Calculated properties

Q: What does PET-MAD-S 1.6 (machine-learned potential) give for In4PAs3 [Amm2]?
A: The E_f is -0.38 eV atom⁻¹.

Q: What does DFT (LDA) give for Zn3CTe [Pmmm]?
A: The E_f is 0.38 eV atom⁻¹.

Q: What does r²SCAN+rVV10 give for NiK2Cl4 [P4/mmm]?
A: The E_f is -1.67 eV atom⁻¹.

Task: estimate the DFT-PBE result for Cu3Co [P-6m2].
Answer: E_f 0.09 eV atom⁻¹

Q: What does DFT (LDA) give for ScTe [Fm-3m]?
A: The E_f is -1.25 eV atom⁻¹.

As measured, Ta2O5 (β, orthorhombic) has a formation enthalpy of -2047.3 kJ/mol, or -3.0313 eV/atom.
Task: estimate the DFT-PBE result for Ta2O5 [Cmmm] (relaxed from Cmmm).
Answer: E_f -2.94 eV atom⁻¹

Task: estimate the DFT-PBE result for HoTb2Co4Si4 [Immm].
Answer: E_f -0.65 eV atom⁻¹

Q: What does DFT-PBEsol give for In2Cu2SSe3 [C2] (remark: doubtful: it includes the strain energy of another functional's geometry)?
A: The E_f is -0.40 eV atom⁻¹.

Q: What does DFT-PBE give for Nb3CrN4 [C2/m] (remark: not the ground state; doubtful: it includes the strain energy of another functional's geometry)?
A: The E_f is -1.02 eV atom⁻¹.

Experimentally, SnS (Pnma) has a formation enthalpy of -100 kJ/mol.
Q: What does PET-OMat-S (machine-learned potential) give for rocksalt SnS [Fm-3m]?
A: The E_f is -0.42 eV atom⁻¹.

Q: What does SevenNet-l3i5+D3(BJ) (machine-learned potential) give for Cu3PS4 [Pmn21]?
A: The E_f is -0.35 eV atom⁻¹.

Q: What does DFT-PBE give for MnGeO4 [Cmmm] (remark: not the ground state)?
A: The E_f is -1.64 eV atom⁻¹.

Q: What does DFT-PBE give for ZrTaNbN3 [Amm2] (remark: doubtful: it includes the strain energy of another functional's geometry)?
A: The E_f is -1.51 eV atom⁻¹.

Task: estimate the WC result for MoNb2TiN4 [P2/m].
Answer: E_f -1.39 eV atom⁻¹

Task: estimate the DFT (LDA) result for Na2BiAsSnS6 [P3].
Answer: E_f -0.65 eV atom⁻¹

Task: estimate the r²SCAN+rVV10 result for GeSb2Se2Te2 [R-3m] (remark: doubtful: it includes the strain energy of another functional's geometry).
Answer: E_f 0.00 eV atom⁻¹

Q: What does r²SCAN+rVV10 give for GeC [Cm] (remark: doubtful: it includes the strain energy of another functional's geometry)?
A: The E_f is 0.71 eV atom⁻¹.

Q: What does DFT (LDA) give for Pt4YLaSi4 [P4mm] (remark: doubtful: it includes the strain energy of another functional's geometry)?
A: The E_f is -1.14 eV atom⁻¹.

Task: estimate the DFT-PBE result for Al2YLaO6 [R32].
Answer: E_f -3.26 eV atom⁻¹

Q: What does MACE-MPA-0 (machine-learned potential) give for V3CN2 [R32]?
A: The E_f is -0.74 eV atom⁻¹.

Q: What does LAK give for W2CoNi [P4/mmm] (remark: not the ground state; doubtful: it includes the strain energy of another functional's geometry)?
A: The E_f is 0.39 eV atom⁻¹.

Q: What does MACE-MPA-0 (machine-learned potential) give for Zn2Mg3O5 [Immm]?
A: The E_f is -2.27 eV atom⁻¹.

Task: estimate the rev-vdW-DF2 result for W2S3Se [P3m1].
Answer: E_f -0.59 eV atom⁻¹

Task: estimate the DFT (r2SCAN) result for AlIn2As2Sb [P3m1].
Answer: E_f -0.33 eV atom⁻¹

Task: estimate the SevenNet-0 (machine-learned potential) result for LiHP2O6 [R32] (remark: doubtful: it includes the strain energy of another functional's geometry).
Answer: E_f -1.36 eV atom⁻¹

Q: What does PET-OMat-S (machine-learned potential) give for SnGe5Se2Te4 [Cm]?
A: The E_f is -0.17 eV atom⁻¹.

Experimentally, ZrSrO3 (Pnma) has a formation enthalpy of -1767.3 kJ/mol (298 K).
Task: estimate the LAK result for cubic perovskite ZrSrO3.
Answer: E_f -3.61 eV atom⁻¹

Task: estimate the DFT (r2SCAN) result for Al2CoCu [Fm-3m].
Answer: E_f -0.33 eV atom⁻¹

Task: estimate the PBE+D3(BJ) result for BiAuNF [P3m1].
Answer: E_f 0.13 eV atom⁻¹

Task: estimate the SevenNet-0 (machine-learned potential) result for Na2H2OTe [Pm].
Answer: E_f -0.85 eV atom⁻¹

Task: estimate the DFT (LDA) result for TiW2CN2 [Amm2].
Answer: E_f -0.97 eV atom⁻¹

Task: estimate the PET-OMat-S (machine-learned potential) result for Ni2Pt3MnFe2 [Cmmm].
Answer: E_f -0.19 eV atom⁻¹